[GGA-PBEsol] Ni3Fe (R-3m, rhombohedral), (11-20) plane strained biaxially by -0.5%: net magnetic moment = 1.07 μB/atom; vs lab value: unstrained Ni3Fe (Pm-3m): saturation moment per atom = 1.183 μB (magnetic induction)